DFT results

Calculations on ordered Ga$_{0.5}$Al$_{0.5}$N in Pmmn (pressure: 4 GPa) with r2SCAN (remark: without LO-TO splitting) yield a highest phonon wavenumber at q = 0 (without LO–TO splitting) of 720 cm-1.
Calculations on Y2CS in R-3m with PBEsol yield an average volume per atom of 18.4 Å³ per atom.
Calculations on BaAg$_{2}$SnS$_{2}$Se$_{2}$ in C2 with HSE06 yield a computed E$_{gap}$ of 1.19 eV.
Calculations on ordered VGe$_{0.5}$Sn$_{0.5}$ in Pmm2 with r2SCAN (remark: without LO-TO splitting) yield a highest phonon wavenumber at q = 0 (without LO–TO splitting) of 302 cm-1.
Calculations on Nb$_{4}$ZnSiC$_{2}$ in P-6m2 with PBEsol yield an average volume per atom of 14.0 Å³ per atom.
Calculations on KLiMgTe2 in I-4m2 with SCAN+rVV10 yield an average volume per atom of 30.4 Å³ per atom.
With r2SCAN, we obtain for ordered Cd$_{0.25}$Zn$_{0.75}$Se$_{0.75}$Te$_{0.25}$ in R3m (remark: without LO-TO splitting) a highest phonon wavenumber at q = 0 (without LO–TO splitting) of 197 cm-1.
With PBEsol, we obtain for ordered Ti$_{2}$CoAl$_{1.5}$Ga$_{1.5}$ in I4/mmm an average volume per atom of 14.1 Å³ per atom.
With optB88-vdW, we obtain for In$_{2}$ZrF$_{6}$ in P-3m1 (-3.6% (0001) biaxial strain) a minimum optical phonon frequency ω$_{min}$ at the Γ point (imaginary modes negative) of 34.68 cm-1.
With PBEsol, we obtain for WRu$_{3}$ in Pm-3m (remark: without LO-TO splitting) a highest phonon wavenumber at q = 0 (without LO–TO splitting) of 198 cm-1.
As measured, MnSe2 (P-3m1) has a saturation moment per atom of 1.3 μB (monolayer, film, approximate, MBE-grown on GaSe-seeded GaAs). With MS-PBEl, we obtain for 1T-manganese diselenide (+1.5% (0001) biaxial strain) a magnetic moment per atom of 1.01 μB/atom.
Calculations on NbCo$_{3}$S$_{4}$ in P-43m with MACE-MPA-0 (machine-learned potential) (remark: not the ground state) yield an average volume per atom of 18.1 Å³ per atom.
Calculations on BeHg3Te4 in P3m1 with r2SCAN yield a formation energy per atom of -0.19 eV/atom.
Calculations on Sr$_{2}$ZnSbAs in Cmc2$_{1}$ with PBEsol yield a bulk modulus of 38 GPa.
Calculations on Li3H3I2ClBr3 in Cm (+1% biaxial strain in the (001) plane, other dimensions held) with r2SCAN yield a static dielectric constant κ of 5.0.
With r2SCAN+D3(BJ)-ATM, we obtain for Sr$_{2}$LaTaSe$_{6}$ in R-3 (remark: doubtful) a CBM effective mass of 0.46 mₑ.
With HSE06, we obtain for Li$_{4}$OBr$_{2}$ in I4/mmm (ε_[110] = +0.75%, uniaxial) a mean transverse normal strain of -0.238 %.
When FePt (P4/mmm) is measured, the ordered moment is 2.8 μB (for Fe, by neutron diffraction, on a bulk sample). With WC, we obtain for L10 iron platinum in P4/mmm (pressure: 3 GPa) a N(E) within ~0.2 eV of E$_{F}$ of 0.666 states/eV per atom, an avg. Fermi velocity v$_{F}$ of 5.011 10⁵ m/s, an electron spin polarization in an energy window around E$_{F}$ of -38.02 % and a maximum site-projected spin moment of 2.918 Bohr magnetons.
With r2SCAN, we obtain for TiNb$_{2}$Ta$_{2}$N$_{5}$ in P3m1 a resistivity ρ at 300 K of 47.0 micro-ohm cm.
Calculations on calcium diiodide (CaI$_{2}$) in P-62m with LDA yield an average volume per atom of 31.8 Å³ per atom.
With mTASK, we obtain for Ga$_{2}$Al$_{2}$N$_{3}$Sb in Cmm2 a computed E$_{gap}$ of 0.00 eV.
With PBEsol, we obtain for AuCu in Pmmn a transverse sound velocity v$_{t}$ of the polycrystalline aggregate of 1.426 km s⁻¹ and an elastic-constant Debye temperature T$_{D}$ of 198.2 K.
With r2SCAN, we obtain for CdPbTeO$_{6}$ in P312 (keeping the CdSnTeO$_{6}$ lattice) a computed E$_{gap}$ of 1.52 eV.
Calculations on Hf$_{3}$NbN$_{4}$ in Pmmm with PBEsol+DMFT yield a largest local d moment surviving at long times in the paramagnet of 0.103 Bohr magnetons, a max. instantaneous d moment of 1.611 Bohr magnetons and a QP mass enhancement of 1.060.
With r2SCAN, we obtain for ordered Cd$_{0.25}$Hg$_{0.5}$Zn$_{0.25}$Te$_{0.25}$S$_{0.75}$ in Amm2 (+4.5% [010]/[001] shear strain) (remark: without LO-TO splitting) a highest phonon wavenumber at q = 0 (without LO–TO splitting) of 288 cm-1.
With PBEsol, we obtain for SrLa$_{2}$ZnO$_{5}$ in I4/mcm an elastic stiffness constant C$_{33}$ of 190.3 GPa, an elastic stiffness constant C$_{44}$ of 39.87 GPa, a highest phonon frequency at q = 0 for the cell used in the calculation of 639.5 cm-1, a Poisson's ratio ν$_{H}$ in the Hill approximation of 0.311, a v$_{L}$ (polycrystal) of 5.233 km s⁻¹ and a transverse sound velocity v$_{t}$ of the polycrystalline aggregate of 2.743 km s⁻¹.
With r2SCAN, we obtain for ordered Ba$_{0.5}$Sr$_{0.5}$PtO$_{3}$ in Amm2 (keeping the BaCaPt$_{2}$O$_{6}$ lattice) an average nearest-neighbour interatomic distance of 2.126 angstrom and a mean distance d$_{avg}$ of the 8 nearest atoms from the Sr site of 2.539 angstrom.
With MACE-MPA-0 (machine-learned potential), we obtain for La$_{2}$RuSe in P4/mmm a formation energy per atom of -0.97 eV/atom.
Calculations on KCu$_{3}$S$_{2}$ in P-3m1 with PBEsol yield a static dielectric constant κ of 8.3.
Calculations on La$_{3}$YIn$_{4}$O$_{12}$ in Pm with SevenNet-0 (machine-learned potential) yield an average volume per atom of 14.2 Å³ per atom.
With HSE06, we obtain for HfZr2Ru3 in P4/mmm (-4.5% uniaxial strain along [001], other dimensions held) a computed E$_{gap}$ of 0.00 eV.
Calculations on ordered Cd$_{0.25}$Hg$_{0.5}$Zn$_{0.25}$Te$_{0.5}$S$_{0.5}$ in Amm2 with PBEsol yield an average volume per atom of 27.9 Å³ per atom.